DFT results

r²SCAN predicts that ordered In₀.₄Ga₀.₄Al₀.₂P (space group #8) has a hole effective mass mh* harmonically averaged over directions of 0.258 m₀.
LAK predicts that the (1 0 0) ferroelectric NNaO₂ surface (5.3 Å film) has an IP of 5.62 eV.
RPBE gives an As-on-C substitution (site 3 of 8) in 24R-CSi (12.5% As) (remark: doubtful) a M_tot per cell of 0.159 μB and a largest local spin magnetic moment μ_spin of 0.046 μB.
LDA predicts that a N-on-O substitution (site 1 of 4) in CdCuMg₄O₆ (space group #10) (4.17% N) has a unit-cell edge length a of 5.261 Å, a b of 2.978 Å, a lattice parameter c of 7.501 Å, an average distance from the dopant site to its 5 nearest neighbors of 2.111 Å and a lattice volume change on a per-atom basis of 0.159 %.
revPBE+D3 predicts that ordered Sb₂S₁.₅Te₁.₅ (space group #8) has a computed VBM–CBM gap of 0.30 eV.
PBE gives neutral antisite Cl on the Br sublattice in a sheet of ordered TiNCl₀.₅Br₀.₅ (24-atom cell) (remark: doubtful) an IP of 6.29 eV.
PBE gives ordered Sc₀.₂₅Ga₀.₅Al₀.₂₅N (space group #156) a computed largest gap near EF of 2.383 eV and a computed electronic gap between occupied and empty levels of 2.383 eV.
optB88-vdW predicts that a 2D form of S₄VW (space group #59) (2 layers) has a cleaving energy of 0.54 J m⁻².
r²SCAN predicts that a B-on-N substitution (site 1 of 6) in ordered Hf₀.₅Zr₀.₅N (space group #6) (1 in 12) has a unit-cell edge length a of 5.615 Å, a b of 3.240 Å, a lattice parameter c of 7.929 Å, an average distance from the dopant site to its 6 nearest neighbors of 2.286 Å and a lattice volume change on a per-atom basis of 1.593 %.
SevenNet-0 (machine-learned potential) predicts that a neutral missing N atom (next to 3 Ge and 1 Si) in ordered Ge₁.₅Si₁.₅N₄ (space group #166) (28-atom cell, from the pure elements) has a formation energy of 2.63 eV.
LDA gives the (0 0 1) HfSiTi surface (space group #63) (10.7 Å film) (remark: doubtful: it includes the strain energy of another functional's geometry) a surface energy γ of 1.72 J m⁻².
PBEsol gives MgAl2Se4 (space group Fd-3m) a heat of formation of -0.95 eV per atom.
PBE predicts that Si2GeN4 (space group P21/m) (remark: doubtful) has a heat of formation of -0.73 eV per atom.
r2SCAN+D3(BJ) predicts that AlInN2 (space group P4/mmm) (remark: doubtful: it includes the strain energy of another functional's geometry) has a ΔE_mix vs. Fm3̄m AlN and Fm3̄m InN of 328.3 meV per atom.
r²SCAN predicts that the (0 1 0) CaSb₂ surface (space group #11) (4.3 Å film) has a DOS near EF (about ±0.2 eV) of 0.958 states/eV per atom.
HSE06@PBE predicts that a sheet of WMo2S6 (space group Cm) (2 layers) has a computed minimum direct band gap of 2.197 eV.
PBE predicts that ZnCdTe2 (space group P-4m2) has a volume per atom of 32.5 Å^3/atom.
PET-MAD-S 1.6+D3(BJ) (machine-learned potential) gives a C-on-As substitution (site 5 of 5) in ordered Ga₀.₆Al₀.₄As (space group #8) (1 in 15) an energy of substitution of 2.05 eV.
LDA gives ordered Hf₀.₇₅Zr₀.₂₅O₂ (space group #111) a computed largest gap near EF of 4.285 eV and a computed electronic gap between occupied and empty levels of 4.285 eV.
PBE gives the (1 0 0) ordered PbS₀.₂Se₀.₈ surface (space group #71) (8.7 Å film) a surface energy γ of 0.21 J m⁻².
r2SCAN+SOC gives the (112̄0) CNNbW surface (space group #156) (7.3 Å film) a WF of 4.38 eV.
HSEsol gives a sheet of VCrO2Br2 a largest local spin magnetic moment μ_spin of 2.988 μB.
In experiments on bulk PbS0.5Se0.5 (alloy, Fm-3m), the band gap is 0.33 eV (300 K). PBE predicts that the (11-20) surface of Pb2SSe (space group R-3m) (8.6 Å film) has a computed minimum direct band gap of 1.333 eV.
PBEsol predicts that CrO₄Re (space group #215) has a heat of formation of -1.32 eV per atom.
r2SCAN+rVV10 predicts that the (0 0 1) pyrite-type AuSb₂ surface (13.3 Å film) has a DOS near EF (about ±0.2 eV) of 0.355 states/eV per atom.
PBE+D3(BJ) predicts that InGa3Se2S2 (space group Pm) has a hole effective mass mh* harmonically averaged over directions of 0.275 m₀.
PBE predicts that CdI2-type NiTe₂ has a DOS near EF (about ±0.2 eV) of 0.571 states/eV per atom and a mean Fermi velocity ⟨vF⟩ of 5.482 10⁵ m/s.
Experimentally, AsGa (cubic, F-43m) has a band gap of 1.4 eV (298 K). vdW-DF-C09 gives wurtzite AsGa (space group #186) a computed minimum direct band gap of 0.367 eV.
HSE06@PBE gives the (0001) 2H-Si surface (9.5 Å film, hydrogen-capped) an IP of 4.96 eV.
In experiments on In3Ni2 (P-3m1), the volume is 17.65 Å³/atom (diffraction). PBEsol gives In₃Ni₂ (space group #164) a volume per atom of 17.3 Å^3/atom.
PBEsol gives Ge₆N₁₅SeSi₆ (space group #146) a unit-cell edge length a of 9.551 Å and a lattice parameter c of 11.73 Å.
PET-OMat-S (machine-learned potential) predicts that ordered Mg₀.₂₅Cd₀.₅Zn₀.₁₂₅Hg₀.₁₂₅Te (space group #44) has a heat of formation of -0.52 eV per atom.